First-principles data

DFT-PBE gives GeSi3 (P3m1) (+1.2% biaxial strain in the (0001) plane) (remark: doubtful: the gap is so narrow that the bands may be inverted) an electron effective mass of 0.31 m_e.
DFT-PBEsol gives RbOs2C6 (Fd-3m, cubic) a density of 5.200 g/cm³, a mean distance to the nearest neighbour of 2.197 Å, a lattice constant a of 11.12 Å and a mean distance from the C site to its 2 nearest neighbours of 1.979 Å.
MACE-MPA-0 (machine-learned potential) predicts that Zr2InC MAX phase (+1.5% biaxial strain in the (0001) plane) has a volume of 18.7 Å³/atom.
PBE+U gives Sr3B2Mn3O12 (P-62m, hexagonal) a volume of 11.9 Å³/atom.
DFT-PBEsol gives Ba2ZrTiO6 (P4/mmm, tetragonal) a formation energy of -3.29 eV/atom.
DFT-PBEsol gives CaPd2Ge2 (I4/mmm) (+3% biaxial strain in the (001) plane, other dimensions held) a computed band gap of 0.00 eV. Experiment gives unstrained CaPd2Ge2 (I4/mmm) a band gap of 0 eV (a metal, no gap).
DFT-PBE gives Mg17Ho2Co4 (I-42m, tetragonal) a lattice constant a of 9.861 Å and a lattice constant c of 9.846 Å.
DFT-PBEsol gives Sr2ZrRuO6 (I4/m, tetragonal) (+1.5% biaxial strain in the (001) plane) a volume of 13.1 Å³/atom.
MACE-MPA-0 (machine-learned potential) predicts that rutile hafnium oxide (+3.6% biaxial strain in the (001) plane, other dimensions held) has an energy relative to the unstrained cell of 41.21 meV/atom and a mean in-plane stress, positive in tension of 13.16 GPa.
DFT-r2SCAN gives Mo (Im-3m) a volume of 15.7 Å³/atom. In experiments on it, the volume is 15.57 Å³/atom (diffraction).
DFT-PBE gives magnesium tin nitride (P3m1, trigonal) (-0.8% biaxial strain in the (11-20) plane) a lattice constant a of 3.437 Å, a lattice constant c of 5.551 Å, a density of 4.966 g/cm³, a mean distance to the nearest neighbour of 2.059 Å, a shortest distance from N to its first shell of neighbours of 2.008 Å and a longest distance from N to its first shell of neighbours of 2.155 Å.
DFT-PBEsol predicts that InGaAl2Sb4 (P1) (P1 order with 54% unlike pairs) has a volume of 30.4 Å³/atom.
DFT-PBEsol predicts that Y2GaAlN4 (P2/m, monoclinic) has a lowest optical phonon at the zone centre (negative if imaginary) of 51.21 cm⁻¹.
BLYP gives Zr6BSnSi (P-6, hexagonal) a computed band gap of 0.00 eV.
rev-vdW-DF2 predicts that W2SSe3 (P3m1, trigonal) has a computed smallest direct gap of 0.993 eV.
PET-OMat-S+D3(BJ) (machine-learned potential) predicts that TiSiC2 (R3m) (+0.75% biaxial strain in the (0001) plane) (remark: without LO-TO splitting) has a highest zone-center phonon of 751 cm-1.
DFT-HSE06 gives In2PAs (P-4m2) (-1% uniaxial strain along [001]) a computed smallest direct gap of 0.700 eV.
rev-vdW-DF2 gives Pb5ZnS4Se2 (Amm2) a computed band gap of 0.00 eV.
DFT-PBE gives RbCaCo4P4 (P4/mmm) a largest spin moment on one atom of 0.110 μB.
WC predicts that Sn2HfNbO6 (P4/mmm, tetragonal) has a density of states within about 0.2 eV of the Fermi level of 0.338 states/eV per atom.
DFT-r2SCAN gives Ag2I3 (R-3c) (at 3 GPa) a density of states within about 0.2 eV of the Fermi level of 0.951 states/eV per atom.
PET-MAD-S 1.6+D3(BJ) (machine-learned potential) predicts that AlB3N4 (Imm2, orthorhombic) has a volume of 10.7 Å³/atom.
DFT-HSE06 predicts that sulvanite-type copper tantalum selenide (P-43m, cubic) has a computed smallest direct gap of 2.850 eV.
DFT-r2SCAN gives Fe3OF5 (C2/m) a magnetic moment of 0.07 μB/atom.
PET-OMat-S+D3(BJ) (machine-learned potential) predicts that CdMnS2 (Cm, monoclinic) (+2.4% uniaxial strain along [100]) has a volume of 23.2 Å³/atom.
DFT-r2SCAN gives In6As5Sb (Pm, monoclinic) (+3% shear strain between [010] and [100]) an energy relative to the unstrained cell of 2.366 meV/atom and a shear stress of 0.867 GPa.
DFT-PBE gives cubic SrHfO3 (Pm-3m) (at 12 GPa) a lattice constant a of 4.057 Å, a density of 7.813 g/cm³, a mean distance to the nearest neighbour of 2.196 Å and a mean distance from the Hf site to its 6 nearest neighbours of 2.028 Å. Experimentally, SrHfO3 (E2_1 (perovskite type), Pm-3m) at ambient pressure has a = 4.08 Å. Experimentally, SrHfO3 (perovskite) at ambient pressure has a density of 7.74 g/cm³ (from unit-cell volume).
DFT-PBE predicts that TaVS5 (Pm) has a volume of 27.0 Å³/atom.
DFT-PBE predicts that LiLu4AlSe8 (F-43m, cubic) has an electron effective mass of 0.26 m_e.
optB88-vdW gives Pb6C5Ge (P3m1, trigonal) a density of states within about 0.4 eV of the Fermi level of 0.214 states/eV per atom.
DFT-r2SCAN predicts that MgSnSeTe (Ima2, orthorhombic) has an electron effective mass of 0.27 m_e.
DFT-PBEsol gives LuYN2 (P-6m2) (at 5 GPa) a volume of 15.5 Å³/atom.